GGA-PBE run on H2NiO5S (C2/c), +1% strain applied along the [001] axis finished: d_max from S to its first coordination shell = 1.508 Å, average transverse strain = -0.267 %
r²SCAN run on titanium digermanide (TiGe2) (Immm) finished: formation enthalpy = -0.23 eV per atom
DFT-LDA run on Nb5Sb6Ta (Cm) finished: average volume per atom = 20.4 Å3/atom
HSE06@PBE run on GeSi3O8 (Cmmm), +1.5% biaxial strain in the (010) plane finished: theoretical Eg (direct) = 5.192 eV
GGA-PBE run on orthorhombic lanthanum vanadium trioxide, (001)-plane biaxial strain: +0.5% finished: average volume per atom = 12.3 Å3/atom; vs measured: unstrained LaVO3 (Pnma): volume 12.08 Å³/atom (diffraction)
PET-MAD-S 1.6 (machine-learned potential) run on scheelite lanthanum orthoniobate, under an applied pressure of 9 GPa finished: lowest zone-centre optic mode frequency (negative when imaginary) = 67.68 1/cm
GGA-PBE run on ordered Zn0.5Cd0.5S0.5Se0.5 (Pm), +2% strain applied along the [010] axis finished: theoretical bandgap energy = 0.86 eV; vs measured: Zn0.5Cd0.5S0.5Se0.5 (wurtzite, P63mc): band gap 2.43 eV (film, 300 K, optical transmission)
PET-OMat-S (machine-learned potential) run on half-Heusler BiLiMg finished: formation enthalpy = -0.40 eV per atom
MS2 run on ZrAl3-type Pd3Tl (I4/mmm), (110)-plane biaxial strain: +1% finished: average volume per atom = 16.3 Å3/atom
GW (G₀W₀@PBE) run on wurtzite CdS (P63mc) finished: theoretical Eg (direct) = 2.039 eV; vs measured: band gap 2.42 eV
GGA-PBEsol run on Bi5Sb3Se12 (Pm) finished: average volume per atom = 27.1 Å3/atom
GGA-PBEsol run on MgY (P-6m2) finished: speed of sound (shear waves, polycrystal) = 2.107 km s⁻¹, Debye temperature from elastic constants = 233.1 K
MACE-MPA-0 (machine-learned potential) run on Ag3InO2 (Pmma) finished: average volume per atom = 19.3 Å3/atom
GGA-PBE run on ordered ZrSe0.75S0.25 (Pm-3m) finished: average volume per atom = 20.0 Å3/atom
SevenNet-l3i5 (machine-learned potential) run on ordered NiGe0.25Si0.75 (R3) (remark: without LO-TO splitting) finished: maximum zone-center phonon frequency (no LO-TO splitting) = 354 1/cm
GGA-PBEsol run on ordered Rb0.5Li0.5Te (P63/mmc) finished: theoretical bandgap energy = 0.00 eV
GGA-PBE run on Mg2PdZn (P4/mmm), -0.5% strain applied along the [001] axis finished: electronic density of states near the Fermi level (within about 0.2 eV) = 0.306 states/eV per atom, ΔE vs. the undeformed cell = 0.088 meV/atom, σ (uniaxial, tension positive) = -0.313 GPa
PET-OMat-S (machine-learned potential) run on Pb2S6SnTi (Amm2) finished: average volume per atom = 29.5 Å3/atom
DFT-LDA run on InNi2Sb (P21), under an applied pressure of 16 GPa finished: electronic density of states near the Fermi level (within about 0.2 eV) = 0.382 states/eV per atom
GFN1-xTB (tight binding) run on ordered InP0.8As0.2 (Imm2), +1.5% strain applied along the [010] axis finished: average volume per atom = 27.0 Å3/atom
PET-OMat-S (machine-learned potential) run on cobalt ferrite (CoFe2O4) (Fd-3m), (001)-plane biaxial strain: -1% finished: ΔE vs. the undeformed cell = 1.308 meV/atom, average in-plane stress (σxx + σyy)/2 (tensile > 0) = -1.813 GPa
GGA-PBEsol run on Ge3Hf3Ti2 (P63/mcm) finished: unit cell dimension a = 7.753 Å, lattice parameter c = 5.284 Å, theoretical density = 10.25 g/cm3, mean NN distance = 2.682 Å
DFT-LDA run on nickel monotelluride (NiTe) (R-3m) finished: formation enthalpy = -0.03 eV per atom; vs measured: NiTe (NiAs type, P63/mmc): formation enthalpy -8.52 kcal/mol, or -0.185 eV/atom (298 K)
r²SCAN run on AsCaO6V (Cm), (001)-plane biaxial strain: +0.5% finished: average volume per atom = 14.4 Å3/atom